AlB2-type BaGa2: calculated and measured properties

Lattice constant a. Calculations give 4.373 Å with GGA-PBEsol and 4.41 Å with r²SCAN. Measurements give 4.429 Å (AlB2 type), 4.432 Å (AlB2 type) and 4.432 Å (Guinier powder XRD).

Lattice constant c. Calculations give 5.137 Å with r²SCAN and 5.064 Å with GGA-PBEsol. In the lab it is 5.082 Å (Guinier powder XRD), 5.076 Å (AlB2 type) and 5.064 Å (AlB2 type).